DFT results

With r2SCAN50, we obtain for tantalum monoarsenide (#109) a volume of 16.6 A^3/atom.
Calculations on Cr3Si-type Mo3Sn with DFT (PBEsol) yield a volume of 16.2 A^3/atom.
Calculations on C6Si5Sn (#25) with PET-OMAD-S (machine-learned potential) yield a volume of 11.1 A^3/atom.
Calculations on LiAgO (Cmmm) with DFT-LDA yield a volume of 11.4 A^3/atom.
Calculations on In5Ga2P5As2 (R3m) (at 3 GPa) with DFT (r2SCAN) yield a volume of 23.9 A^3/atom.
Calculations on Ag2AsCuO4 (#82) with DFT (PBEsol) yield a volume of 13.8 A^3/atom.
With DFT (PBEsol), we obtain for ordered Mg0.5Cd0.5O (#160) (+1.2% biaxial strain in the (0001) plane) a volume of 14.2 A^3/atom.
With DFT (PBEsol), we obtain for O4RhTa (#109) a volume of 11.1 A^3/atom.
With DFT (PBEsol), we obtain for Ba3Sr3P3ICl2 (Cm) (-3.6% biaxial strain in the (001) plane) a volume of 31.8 A^3/atom.
Calculations on SnY2Zn6 (#164) with DFT (r2SCAN) yield a volume of 18.6 A^3/atom.
With PET-OMat-S (machine-learned potential), we obtain for Sc2Ru2Al (Immm) (-0.8% biaxial strain in the (001) plane) a volume of 17.7 A^3/atom.
With HISS, we obtain for Al5RhTi (#123) a volume of 15.8 A^3/atom.
With DFT (PBEsol), we obtain for CuNScY2 (#123) a volume of 19.1 A^3/atom.
With r2SCAN+D3(BJ), we obtain for NbTa4W (#12) (-1.6% biaxial strain in the (010) plane) a volume of 17.1 A^3/atom.
With PET-OMAD-S (machine-learned potential), we obtain for GaSc2Al3N6 (P3m1) a volume of 9.4 A^3/atom.
With HISS, we obtain for Mo2Ru (#67) a volume of 14.7 A^3/atom.
With DFT (PBEsol), we obtain for Ca2N2Sr (#164) a volume of 18.2 A^3/atom.
With DFT-LDA, we obtain for AgAuLa2O6 (#6) a volume of 14.3 A^3/atom.
With hybrid DFT (HSE06), we obtain for Al3As4In3P2 (#156) a volume of 24.7 A^3/atom.
With AM05, we obtain for ordered Sr0.5Ca0.5Se2 (#5) a volume of 27.0 A^3/atom.
Calculations on AsGa4N3 (#156) with DFT (r2SCAN) yield a volume of 13.8 A^3/atom.
With DFT (r2SCAN), we obtain for GaGeInTe3 (#107) a volume of 28.2 A^3/atom.
With HSEsol, we obtain for V2FePd5 (I4/mmm) (remark: doubtful: the run may have ended in a false, metastable or unconverged electronic or spin state) a volume of 13.7 A^3/atom.
Calculations on Au3V (#129) with hybrid DFT (HSE06) yield a volume of 16.5 A^3/atom.
With rigid-ion Morse (force field), we obtain for strontium zincate (#166) (remark: doubtful: it relaxed to a cell whose proportions differ from the given one's by over 8%) a volume of 19.7 A^3/atom. Experiment gives SrZnO2 (Pnma) a volume of 13.90 Å³/atom (diffraction).
Calculations on InLu2N5Sc2 (#160) with PET-OMat-S (machine-learned potential) yield a volume of 12.6 A^3/atom.
With DFT (r2SCAN), we obtain for AsLa2Pd2Si (#187) (at 2 GPa) a volume of 22.1 A^3/atom.
Calculations on AgCsO2 (#47) with DFT (r2SCAN) yield a volume of 19.7 A^3/atom.
Calculations on Zn5S2SeTe2 (R3m) (+0.5% uniaxial strain along [1-100]) with DFT (r2SCAN) yield a volume of 23.7 A^3/atom.
With DFT (PBEsol), we obtain for zinc silicon nitride (#156) a volume of 10.4 A^3/atom.
With MACE-MPA-0 (machine-learned potential), we obtain for InSTeY (#160) a volume of 31.2 A^3/atom.
With PET-MAD-S 1.6 (machine-learned potential), we obtain for I6In2RbSc (#146) a volume of 45.9 A^3/atom.